## IrBa2O4 (I4/mmm, #139), Cs at the Ba position, 10% Cs substitution
r2SCAN meta-GGA results
DOS near EF (about ±0.4 eV): 0.495 states/eV per atom

## Cu2MoO5 (C2/m)
HSE06 hybrid DFT results
total magnetic moment per atom: 0.25 μ_B/atom

## AlZrTaO6 (P42nm)
HSE06 hybrid DFT results
unit cell dimension a: 4.664 angstrom
unit cell dimension c: 9.154 angstrom
volumetric mass density: 6.591 g/cc
mean nearest-neighbour distance: 1.947 angstrom
closest atom–atom distance: 1.911 angstrom

## HfZr3Mo4Si4 (Pm)
r2SCAN meta-GGA results
Hf–neighbour distance averaged over the 9 closest atoms: 2.890 angstrom
Zr–neighbour distance averaged over the 9 closest atoms: 2.899 angstrom

## BiY4Mg3 (R-3m, #166), (11-20) surface, 5.3 Å thin film
HSE06 hybrid DFT results
WF: 3.46 eV

## MoGe2 (P6_222, #180)
DFT-LDA results
remark: doubtful
real refractive index (589 nm): 5.045

## TiNi (P2_1/m, #11), (001) surface, 9.3 Å thin film
HSE06 hybrid DFT results
remark: doubtful: it includes the strain energy of another functional's geometry
surface energy: 1.89 J m⁻²

## WMnBaO6 (P312, #149), (11-20) surface, 10.2 Å thin film
HSE06 hybrid DFT results
theoretical band gap Eg: 2.92 eV

## ScZrP2 (P4/mmm), (110) surface, 10.5 Å film
HSE06 hybrid DFT results
remark: doubtful
WF: 3.60 eV

## Al2ZnY8 (C2/m, #12), (100) surface, 8.8 Å thin film
r2SCAN+SOC results
WF: 3.24 eV

## β-MoTe2, atomically thin sheet, N = 2 layers
HSE06+D3(BJ) results
theoretical band gap Eg: 0.00 eV
experiment: MoTe2 (P21/m): band gap 0.01 eV (film, 1 layer, Arrhenius fit of resistance near charge neutrality)

## VSn2PtS8 (Cm), sheet, 2 layers
HSE06+D3(BJ) results
remark: doubtful: this k-mesh is coarse for a metal
electron affinity χ: 6.00 eV

## AuCrF6 (R-3, #148), Cd at the Cr position, substituted fraction x = 1/4
LDA+U results
M_tot per cell: 6 μB
maximum local spin moment: 2.237 μB

## In3Au2Pd3 (P6_3/mcm, #193)
GAM results
DOS near EF (about ±0.4 eV): 0.415 states/eV per atom

## Ni4CoSi10 (I4/m, #87), (101) surface, 9.1 Å thin film
DFT (PBEsol) results
WF: 4.99 eV

## Al3RuZr3Ge2 (P31m, #157)
LDA (VWN) results
DOS near EF (about ±0.4 eV): 0.554 states/eV per atom

## Ti2Rh (I4/mmm), Li substituting for Rh, 1 in 9
r2SCAN+SOC results
DOS near EF (about ±0.4 eV): 0.609 states/eV per atom

## Al5Ag4 (P-1, #2)
HSE06 hybrid DFT results
DOS near EF (about ±0.4 eV): 0.279 states/eV per atom

## YSc2Te4 (C2/m), (001) surface, 19.2 Å film
OFR2 results
DOS near EF (about ±0.2 eV): 0.533 states/eV per atom

## Co6Ti2B (Fm-3m, #225), (111) surface, 12.5 Å thin film
DFT (PBEsol) results
total magnetic moment per atom: 0.32 μ_B/atom

## NbMoN (P4/nmm), (100) surface, 9.2 Å film
HISS results
WF: 3.70 eV

## Ta4CN3 (P-6m2), (11-20) surface, 5.9 Å film
r2SCAN+SOC results
WF: 4.50 eV

## Al2SiO5 (Pnnm)
HSE06 hybrid DFT results
formation enthalpy: -3.07 eV/atom
experiment: formation enthalpy -2589.9 kJ/mol, or -3.3553 eV/atom (andalusite, 298.15 K)

## BaCaGa2Si2 (P63/mmc), neutral Si-on-Ga antisite, 36-atom cell, from the pure elements
DFT (PBEsol) results
formation energy E_f: 0.25 eV

## Ge (P4_2/mnm, #136), (100) surface, 11.2 Å film with H-terminated surfaces
r2SCAN meta-GGA results
surface energy γ relative to the bulk crystal and gas-phase H2: 0.296 J m⁻²

## ordered CdS0.5Te0.5 (Pmc2_1, #26), (010) surface, 7.5 Å thin film
HSE06 hybrid DFT results
electron affinity χ: 3.96 eV

## Cu2NiCo (P3m1, #156)
SevenNet-l3i5 (machine-learned potential) results
bulk modulus: 179 GPa

## stephanite (Ag5SbS4), P at the Sb position, substituted fraction x = 1/4
r2SCAN meta-GGA results
theoretical maximum bandgap in the neighbourhood of the Fermi energy: 1.069 eV
theoretical HOMO-LUMO energy gap ΔEHL: 1.069 eV
experiment: undoped Ag5SbS4 (stephanite, Cmc21): band gap 1.62 eV (powder, diffuse reflectance spectroscopy)

## CuPS (Pnma, #62), neutral Cu self-interstitial, supercell size: 24 atoms
DFT-LDA results
DOS near EF (about ±0.4 eV): 0.108 states/eV per atom

## Nb2Mg2O7 (P-1, #2)
HSE06 hybrid DFT results
theoretical maximum bandgap in the neighbourhood of the Fermi energy: 5.115 eV
theoretical HOMO-LUMO energy gap ΔEHL: 5.115 eV

## ordered InP0.2As0.8 (Imm2, #44), (100) surface, 4.3 Å thin film
HSE06 hybrid DFT results
IP: 5.59 eV

## HgAg7Pd6 (C2, #5)
DFT (PBEsol) results
DOS near EF (about ±0.4 eV): 0.409 states/eV per atom